According to DFT (r2SCAN), PbSi5Ge6 (P3m1) (under an applied pressure of 1 GPa) has a cell volume per atom of 22.5 Å^3/atom.
At the DFT (r2SCAN) level, Mo2CrNbN4 (molybdenum chromium niobium nitride) (P-3m1) shows a cell volume per atom of 9.7 Å^3/atom.
At the Stillinger-Weber (force field) level, Cd2HgZnTe4 (cadmium mercury zinc telluride) (Cm) shows a cell volume per atom of 32.4 Å^3/atom.
At the PET-OMat-S (machine-learned potential) level, A15 Nb3In (uniaxially strained by +1.5% along [110]) shows a cell volume per atom of 19.0 Å^3/atom. As measured, unstrained Nb3In (Pm-3n) has a volume of 18.64 Å³/atom (diffraction).
At the DFT (r2SCAN) level, SiSeS (P4/mbm) shows a cell volume per atom of 19.7 Å^3/atom.
At the DFT (PBEsol) level, YHf4Mn5 intermetallic (P4/mmm) shows a cell volume per atom of 15.9 Å^3/atom.
According to PET-OMAD-S (machine-learned potential), V3Ag (Pm-3m) has a cell volume per atom of 13.9 Å^3/atom.
According to DFT (r2SCAN), LiGaC4N4 (P-43m) has a cell volume per atom of 20.7 Å^3/atom.
At the hybrid DFT (HSE06) level, NbRu4Al3 intermetallic (P4/mmm) shows a cell volume per atom of 13.7 Å^3/atom.
At the Stillinger-Weber (force field) level, Cd3Hg2S4Te (Imm2) shows a cell volume per atom of 26.5 Å^3/atom.
At the PET-OMat-S (machine-learned potential) level, Al3GaO4 (aluminum gallium oxide) (C2) (under biaxial strain of -1% in the (001) plane) shows a cell volume per atom of 13.0 Å^3/atom.
According to DFT (r2SCAN), CsFeF6 (cesium iron fluoride) (R-3m) has a cell volume per atom of 17.0 Å^3/atom.
According to MACE-MPA-0 (machine-learned potential), Sc2VAsO8 (I-4) has a cell volume per atom of 10.8 Å^3/atom.
According to DFT (r2SCAN), ZrSnS4 (zirconium tin sulfide) (P-4m2) has a cell volume per atom of 23.8 Å^3/atom.
At the DFT (r2SCAN) level, SiGe3N4O2 (P1) shows a cell volume per atom of 13.3 Å^3/atom.
According to DFT (r2SCAN), InTaO4 (Cmcm) has a cell volume per atom of 14.8 Å^3/atom. In the lab, InTaO4 (P2/c) shows a volume of 11.98 Å³/atom (diffraction).